Calculated properties

## AlGa3P4 [P3m1]
hybrid DFT (HSE06) results
remark: without LO-TO splitting
ω$_{max}$(Γ): 455 cm-1

## Al2 As2 Cs2 S1 [C2/m]
DFT (PBEsol) results
hole conductivity effective mass (directional harmonic mean): 0.478 m₀
Hill shear modulus: 18.68 GPa
Young's modulus (Voigt–Reuss–Hill average): 45.82 GPa
ν$_{H}$: 0.226
v$_{L}$ (polycrystal): 3.571 km/s

## Ru1 Ti3 [Immm]
RPA@r2SCAN results
ΔH$_{f}$: -0.37 eV atom⁻¹

## Lu3 Mo1 O6 [R-3]
PET-OMat-S (machine-learned potential) results
volume per atom: 13.6 Å^3/atom

## C1 Ge4 Si1 Sn2 [Cm]
hybrid DFT (HSE06) results
calculated bandgap: 0.00 eV

## Al3 C3 Ta5 Zr1 [Cm]
DFT (PBEsol) results
v$_{L}$ (polycrystal): 5.748 km/s
isotropic aggregate V$_{S}$: 3.343 km/s
Debye temperature Θ$_{D}$ from the average sound velocity: 452.8 K

## Li1 Na1 O4 Si1 Sr1 [I-4], under biaxial strain of -2% in the (001) plane
r2SCAN+D4 results
remark: without LO-TO splitting
ω$_{max}$(Γ): 893 cm-1

## elemental rhodium (Rh) [I4/mmm]
TPSS results
volume per atom: 14.1 Å^3/atom
experimental value: Rh (Fm-3m): volume = 13.75 Å³/atom (diffraction)